- K2SrH2Br2 (P4/mmm), at 4 GPa: r2SCAN+D3(BJ) calculated bandgap energy 3.2 eV
- monoclinic Na2H3CO4F (P21/m), -2% isotropic strain within the (010) plane: vdW-DF-cx orientationally averaged effective hole mass (harmonic average) 5.168 m₀
- LiNbO3-type MgSiO3, uniaxially strained by -3% along [0001]: PBE lowest Γ-point phonon frequency excluding acoustic modes (imaginary reported as negative) 252.7 cm^-1, average high-frequency dielectric constant 3.348, n_∞ (orientational average) 1.830, optical birefringence (extraordinary minus ordinary) -0.008; vs experimental value: unstrained MgSiO3 (Pbca): electronic permittivity 2.66 (along c, 60 K, polarised infrared reflectance); unstrained MgSiO3 (clinoenstatite): refractive index 1.654 (at 589 nm, single listed index); unstrained MgSiO3 (enstatite, Pbca): size of the birefringence 0.009 (single crystal, at 589 nm, natural mineral, gamma minus alpha)
- SnSiO4 (Cmmm), -0.8% uniaxial strain along [100]: PBEsol lattice parameter a 6.225 Å, cell length b 6.434 Å, c-axis lattice parameter 2.968 Å, crystal density 5.888 g/cm³, mean distance to the closest neighbouring atom 1.834 Å, shortest center-to-vertex distance in the Si coordination polyhedron 1.748 Å
- trigonal Mo1 Nb1 W1 (P3m1): PBEsol DOS within ~0.2 eV of E_F 0.486 states/eV per atom, average Fermi velocity 7.975 10⁵ m/s
- monoclinic B1 N4 Sc1 Y2 (Cm): PBE calculated bandgap energy 1.6 eV
- trigonal In2 N1 Sb1 (P3m1): WC cell volume per atom 22 Å3/atom
- monoclinic Ge1 O6 Zr2 (C2), +1.5% strain along [001], no Poisson relaxation: mBJ (remark: doubtful) orientationally averaged effective hole mass (harmonic average) 4.401 m₀
- orthorhombic Ge1 O6 Pb2 (C222): r²SCAN (remark: doubtful) orientationally averaged effective hole mass (harmonic average) 5.832 m₀
- CdInGaO4 (R3m): SevenNet-l3i5+D3(BJ) (machine-learned potential) lowest Γ-point phonon frequency excluding acoustic modes (imaginary reported as negative) 63.01 cm^-1
- cubic perovskite CsMgF3, +1.6% isotropic strain within the (001) plane: PBEsol low-frequency dielectric constant 8
- rock-salt CrN (Fm-3m): optB86b-vdW (remark: not the ground state) calculated bandgap energy 0.0 eV
- hexagonal ordered W0.5Mo0.5S2 (P-6m2), uniaxially strained by -2.4% along [11-20]: PBE+D3(BJ) (remark: without LO-TO splitting) top zone-centre optical mode 471 cm^-1
- rhombohedral Hf1 Ni3 (R-3m): PET-OMat-S (machine-learned potential) cell volume per atom 13 Å3/atom
- rhombohedral ordered Ge0.25Si0.75 (R3m), -1.5% isotropic strain within the (0001) plane: PBEsol (remark: without LO-TO splitting) top zone-centre optical mode 506 cm^-1; vs experimental value: Ge0.25Si0.75 (diamond-type random alloy, Fd-3m): highest zone-centre phonon 502 cm⁻¹ (film, 300 K, Raman scattering)
- Ba3Ti2NbO9 (Cmmm): MACE-MPA-0 (machine-learned potential) (remark: without LO-TO splitting) top zone-centre optical mode 513 cm^-1
- SiSn (Pmma): B3LYP calculated bandgap energy 0.4 eV
- Ge2 Sb1 Sc1 Se5, 2D sheet, +2% in-plane biaxial strain: HSE06 (remark: doubtful) EA 4.3 eV
- orthorhombic Mo2C, +1% isotropic strain within the (001) plane: r²SCAN DOS within ~0.4 eV of E_F 0.562 states/eV per atom, strain energy 4.299 meV per atom, average of the two in-plane principal stresses (tension taken as positive) 5.313 GPa
- zinc-blende GaAs (F-43m), +1.5% shear strain between [110] and [001]: PBE orientationally averaged effective hole mass (harmonic average) 0.075 m₀; vs experimental value: unstrained GaAs (zincblende, F-43m): hole mass 0.45 m_e
- Sc2In2SeS3Te2, sheet: PBEsol mean distance to the closest neighbouring atom 2.620 Å, geometric thickness (center to center of the outermost atoms) 6.646 Å, lattice parameter a 7.834 Å, cell length b 13.57 Å
- trigonal Co1 Ni2 Si6 (P-3m1), +1% (0001) biaxial strain, out-of-plane dimension fixed: LDA calculated bandgap energy 0.0 eV
- Li2Br3 (R-3c): PBE cell volume per atom 24 Å3/atom
- orthorhombic Nb3 W2 (Fmmm): PBEsol d_max from W to its first coordination shell 3.205 Å